Calculated properties

Ru₃SiSnY (space group P-6m2), +3.6% biaxial strain in the (0001) plane
functional: RPBE
spin polarisation near the Fermi level: -17.40 %
largest spin moment on one atom: 0.174 μB

Co₄Fe₅Ni (space group P4/mmm)
functional: DFT-PBEsol
spin polarisation near the Fermi level: -68.24 %
largest spin moment on one atom: 2.722 μB

CoRu (space group R-3m)
functional: DFT-PBEsol
remark: not the ground state; doubtful
spin polarisation near the Fermi level: 2.74 %
largest spin moment on one atom: 0.617 μB

Ni₂Si (space group Fm-3m), on the lattice of Pd2Si
functional: DFT-PBE
spin polarisation near the Fermi level: 3.35 %

Ag₆MnO₄ (space group P6₃mc)
functional: DFT-PBE
spin polarisation near the Fermi level: -1.73 %
largest spin moment on one atom: 1.589 μB

O₆RuSr₂Ti (space group P4/mmm)
functional: vdW-DF-cx
remark: doubtful
spin polarisation near the Fermi level: 11.75 %
largest spin moment on one atom: 0.200 μB

GaO₂Se₂V (space group P-6m2)
functional: PBE+D3(BJ)
spin polarisation near the Fermi level: -45.53 %
largest spin moment on one atom: 0.415 μB

Cr₂MnSb₃ (space group P-3m1)
functional: DFT-PBEsol
spin polarisation near the Fermi level: 10.29 %

C14 Fe₂Hf, +0.75% uniaxial strain along [0001]
functional: DFT-PBE
spin polarisation near the Fermi level: -7.66 %
largest spin moment on one atom: 1.820 μB
energy relative to the unstrained cell: 0.551 meV/atom
uniaxial stress, positive in tension: 1.718 GPa

SrBeTiPb2 (space group P4/nmm), +1.5% biaxial strain in the (001) plane, other dimensions held
functional: DFT-PBEsol
spin polarisation near the Fermi level: -7.11 %

Co₂Ir (space group C2/c)
functional: DFT-PBE
spin polarisation near the Fermi level: -1.33 %
largest spin moment on one atom: 1.555 μB

Se₄SnV, ultrathin sheet
functional: DFT-PBE
remark: doubtful
spin polarisation near the Fermi level: 50.83 %
largest spin moment on one atom: 0.852 μB

FeMnNiO₄ (space group Imma), at 7.5 GPa
functional: DFT-PBEsol
remark: doubtful: the average over energy may be far from the value at the Fermi level itself, and can even change the other way
spin polarisation near the Fermi level: 58.74 %

FeO₄P-II
functional: DFT-PBEsol
remark: not the ground state
spin polarisation near the Fermi level: -12.01 %
largest spin moment on one atom: 3.901 μB
experimental value: FeO4P (Pnma): ordered moment 4.15 μB (for Fe, at 2 K, by neutron diffraction, on a powder)

VNb2TaO8 (space group P2/m)
functional: DFT-PBE
spin polarisation near the Fermi level: 33.98 %
largest spin moment on one atom: 1.568 μB

Ca2CeWS6 (space group P4/mmm)
functional: DFT-r2SCAN
spin polarisation near the Fermi level: 83.14 %